Simulation summary

At the PBE+D3(BJ) level, CdI2-type magnesium dibromide (under -0.5% of biaxial strain in the (0001) plane) shows a lattice constant a of 3.795 Å and a lattice constant c of 6.290 Å. Experimentally, unstrained MgBr2 (CdI2 type, P-3m1) has a = 3.815 Å. According to GGA-PBE, tetragonal Ba2PbTiO6 in P4mm has a lattice constant a of 5.851 Å and a lattice constant c of 4.359 Å. At the GGA-PBE level, N incorporated on the O sublattice (site 1 of 4) in monoclinic LuScSi2O7 in C2 (1 in 21) shows a lattice constant a of 6.687 Å, a lattice constant b of 8.720 Å, a lattice constant c of 4.749 Å, a mean distance from the doped site to its nearest neighbour of 1.725 Å and a change in volume per atom of 0.652 %. According to GGA-PBEsol, cubic AlFe2Si in Fm-3m has a lattice constant a of 5.573 Å, a density of 6.400 g/cm³, a mean distance to the nearest neighbour of 2.413 Å and a shortest distance between two atoms of 2.413 Å. According to GGA-PBEsol, rhombohedral HfTaCN in R3m has a lattice constant a of 3.163 Å and a lattice constant c of 15.54 Å. According to GGA-PBE, cubic cadmium(II) selenide in F-43m has a lattice constant a of 6.202 Å. In the lab, CdSe (F-43m) shows a = 6.04 Å (zincblende). At the r²SCAN level, orthorhombic RbNa2BO3 in Pmmn shows a lattice constant a of 5.670 Å, a lattice constant b of 6.074 Å and a lattice constant c of 5.521 Å. Measurements on it find a = 5.68, b = 6.133, c = 5.549 Å (diffraction, on the paper's own axes). At the GGA-PBE level, LaScTa2O8 in Cm shows a lattice constant a of 15.26 Å, a lattice constant b of 3.925 Å and a lattice constant c of 5.585 Å. According to GGA-PBEsol, Se incorporated on the As sublattice (next to 2 Ga and 2 In) in tetragonal In2Ga3PAs4 in I-4m2 (12.5% Se) has a lattice constant a of 4.115 Å, a lattice constant c of 29.19 Å, a mean distance from the doped site to its 4 nearest neighbours of 2.637 Å and a change in volume per atom of 1.785 %. At the GGA-PBE level, trigonal Zn5C2Te in P31m (under -2% of biaxial strain in the (0001) plane (on the ordered crystal's own axes)) shows a lattice constant a of 6.257 Å and a lattice constant c of 3.893 Å. According to GGA-PBEsol, tetragonal CuAlGeSe4 in I-4 has a lattice constant a of 5.465 Å and a lattice constant c of 10.65 Å. In the lab, CuAlGeSe4 (I-4) shows a = 5.565, c = 10.682 Å (295 K, powder X-ray diffraction). According to GGA-PBEsol, rhombohedral Ga3AlO6 in R3 has a lattice constant a of 4.948 Å, a lattice constant c of 13.34 Å, a density of 5.849 g/cm³, a mean distance to the nearest neighbour of 1.908 Å and a mean distance from Ga to its 6 nearest neighbours of 2.005 Å. At the GGA-PBEsol level, Br incorporated on the S sublattice in zinc-blende ZnS in F-43m (12.5% Br) shows a lattice constant a of 5.437 Å, a mean distance from the doped site to its 4 nearest neighbours of 2.733 Å and a change in volume per atom of 4.655 %. At the GGA-PBE level, zinc-blende ZnO shows a lattice constant a of 4.628 Å. When ZnO (F-43m) is measured, a = 4.47 Å (zinc-blende). According to GGA-PBEsol, tetragonal Cd2SeS in P-4m2 has a lattice constant a of 4.224 Å and a lattice constant c of 17.84 Å. According to GGA-PBEsol, Hf incorporated on the Ti sublattice in orthorhombic TiW in Cmmm (1 in 16) has a lattice constant a of 3.147 Å, a lattice constant b of 4.516 Å, a lattice constant c of 4.438 Å, a mean distance from the doped site to its 8 nearest neighbours of 2.780 Å and a change in volume per atom of 0.853 %. According to GGA-PBEsol, trigonal BaNa2S2 in P-3m1 has a lattice constant a of 4.546 Å and a lattice constant c of 7.395 Å. At the GGA-PBEsol level, hexagonal Ru3Ga in P63/mmc shows a lattice constant a of 5.390 Å, a lattice constant c of 4.307 Å, a density of 11.43 g/cm³, a mean distance to the nearest neighbour of 2.641 Å and a shortest distance between two atoms of 2.641 Å. According to r²SCAN, rhombohedral zinc tin trioxide (ZnSnO3) in R32 has a lattice constant a of 5.274 Å and a lattice constant c of 14.24 Å. At the DFT-LDA level, S incorporated on the Br sublattice (6-fold site) in tetragonal Li6VBr8 in I4/mmm (1 in 16) shows a lattice constant a of 7.489 Å, a lattice constant c of 10.64 Å, a mean distance from the doped site to its 6 nearest neighbours of 2.366 Å and a change in volume per atom of -0.364 %. At the GGA-PBEsol level, LiTi2O4 spinel shows a lattice constant a of 8.358 Å. Experimentally, it has a = 8.405 Å (spinel, 300 K). According to GGA-PBEsol, an isolated sheet of boron nitride (BN) has a lattice constant a of 2.504 Å and a height between the outermost atoms of 0.000 Å. At the GGA-PBE level, trigonal Ge3C in P3m1 shows a lattice constant a of 3.642 Å and a lattice constant c of 6.184 Å. At the GGA-PBEsol level, cubic Ba2ZrPbO6 in Fm-3m shows a lattice constant a of 8.466 Å, a density of 7.325 g/cm³, a mean distance to the nearest neighbour of 2.267 Å and a mean distance from Ba to its 12 nearest neighbours of 2.993 Å.